CsNiCl3 (P63/mmc): theory against experiment

C33: calculated: PET-OMat-S (machine-learned potential) 48.47 GPa; r²SCAN+U+rVV10 66.4 GPa; r²SCAN+rVV10 66.93 GPa; GGA-PBE 48.58 GPa | measured: 62.5 GPa (295 K, ultrasonic phase comparison); 56.2 GPa (295 K, Brillouin scattering)